Simulation summary

crystal & space group & system & method & remark & volume [Å³/atom] & lab value \\
\hline
monoclinic Ga$_{3}$BAs$_{4}$ & No. 8 & - & AM05 & - & 20.2 & - \\
triclinic BiSbS$_{4}$ & No. 1 & P1 atomic arrangement with 50% mixed pairs & r²SCAN+D3(BJ) & - & 23.9 & - \\
orthorhombic C$_{12}$H$_{8}$O$_{4}$S$_{4}$ & No. 20 & biaxially strained by +1.2% in the (001) plane & rVV10 & - & 11.0 & unstrained C12H8O4S4 (C2221): volume 11.22 Å³/atom (293 K, diffraction) \\
rhombohedral K$_{4}$CdAsP & No. 160 & - & r2SCAN & - & 37.3 & - \\
cubic LiBa$_{4}$Bi$_{3}$O$_{12}$ & No. 229 & uniaxial strain ε = +2% along [111] & PBEsol & - & 15.4 & - \\
ScNi6Bi & P4/mmm & - & BEEF-vdW & - & 13.6 & - \\
monoclinic Ge₃SSeTe & Cm & - & MACE-MPA-0 (machine-learned potential) & - & 24.4 & - \\
monoclinic C$_{26}$H$_{28}$N$_{4}$O$_{2}$ & No. 14 & at 0.5 GPa & rVV10 & - & 8.6 & C26H28N4O2 (P21/c) at ambient pressure: volume 9.32 Å³/atom (243 K, diffraction) \\
cubic Cr$_{11}$Si$_{5}$ & No. 221 & - & r²SCAN+rVV10 & doubtful & 11.8 & - \\
Pt3Cu4 & R3m & +1.5% biaxial strain in the (10-10) plane & PBEsol & - & 13.4 & - \\
tetragonal BaCo$_{2}$Si$_{2}$ & No. 139 & - & PET-OMat-S (machine-learned potential) & - & 19.0 & - \\
monoclinic CoPd$_{2}$NiSi$_{4}$ & No. 6 & - & MACE-MPA-0 (machine-learned potential) & - & 13.3 & - \\